DFT results

| compound | space group | case | expt. | theory | remark | result |
|---|---|---|---|---|---|---|
| Nb<sub>4</sub>VCrC<sub>2</sub>N<sub>4</sub> | Cm | (100) plane strained biaxially by +1.5% | - | PET-OMAD-S (machine-learned potential) | without LO-TO splitting | ω<sub>max</sub>(Γ) 648 cm^-1 |
| Heusler MnPd<sub>2</sub>In | - | under 5 GPa pressure | MnPd2In (Fm-3m) at ambient pressure: ordered moment = 4.3 μB (powder, for Mn, neutron diffraction) | LDA (VWN) | - | density of states within about 0.2 eV of the Fermi energy 0.494 states/eV per atom; Fermi velocity averaged over the Fermi surface 6.611 10⁵ m/s; spin polarisation of the electronic states near the Fermi level -24.18 %; highest spin moment of any atom 3.812 Bohr magnetons |
| ordered InTe<sub>0.5</sub>S<sub>0.5</sub> | Pmn2<sub>1</sub> | uniaxial strain ε = +1% along [001] | - | hybrid DFT (HSE06) | - | theoretical lowest direct bandgap 1.933 eV |
| Ga<sub>5</sub>P<sub>2</sub>As<sub>2</sub>Sb | R3m | (10-10) plane strained biaxially by +0.5% | - | DFT-PBEsol | without LO-TO splitting | ω<sub>max</sub>(Γ) 355 cm^-1 |
| rock-salt ScN | Fm-3m | - | ScN (Fm-3m): highest zone-centre phonon = 340.7 cm⁻¹ (film, spectroscopic ellipsometry) | SOGGA | without LO-TO splitting | ω<sub>max</sub>(Γ) 313 cm^-1 |
| Cu<sub>2</sub>ZrP<sub>2</sub> | P-3m1 | - | - | DFT (r2SCAN) | - | atomic volume 15 A^3/atom |
| La<sub>5</sub>LiS<sub>8</sub> | I-4 | - | - | DFT (r2SCAN) | - | crystal density 4.791 g/cm3; average nearest-neighbor distance ⟨d<sub>NN</sub>⟩ 2.882 Å; unit cell dimension a 8.699 Å; cell length c 8.776 Å; average distance from the Li site to its 4 nearest neighbors 2.869 Å |
| CsAlS2 | C2/c | - | - | DFT-PBEsol | - | static dielectric constant ε<sub>0</sub> 8 |
| In4GaP4Sb | Imm2 | at 4.5 GPa | - | TASK | - | theoretical bandgap energy 1.3 eV |
| La<sub>3</sub>YAl<sub>8</sub> | P3m1 | - | - | DFT-PBEsol | without LO-TO splitting | ω<sub>max</sub>(Γ) 337 cm^-1 |
| half-Heusler ZrPdGe | F-43m | - | - | v2-sregTM | - | direction-averaged hole mass m<sub>h</sub> (harmonic mean) 0.514 mₑ |
| Li<sub>2</sub>InGaS<sub>3</sub>Se | P1 | - | - | PET-OMat-S+D3(BJ) (machine-learned potential) | - | heat of formation -1.0 eV per atom |
| ZrSeTe | C2/m | uniaxial strain ε = +0.8% along [100] | - | r²SCAN+rVV10 | - | maximum first-shell bond length around selenium 2.689 Å; mean transverse normal strain -0.158 % |
| MgCu<sub>4</sub>S<sub>3</sub>Te<sub>2</sub> | R3m | - | - | DFT-PBEsol | - | heat of formation -0.2 eV per atom |
| Fr<sub>2</sub>CaCl<sub>4</sub> | I4/mmm | - | - | LDA+SOC | doubtful | direction-averaged hole mass m<sub>h</sub> (harmonic mean) 1.542 mₑ |
| Sc<sub>2</sub>ZnO<sub>4</sub> | R3m | under 8 GPa pressure | - | DFT (r2SCAN) | - | unit cell dimension a 3.331 Å; cell length c 25.54 Å; crystal density 4.452 g/cm3; average nearest-neighbor distance ⟨d<sub>NN</sub>⟩ 1.983 Å; shortest O nearest-neighbour distance 1.923 Å; maximum first-shell bond length around oxygen 2.154 Å |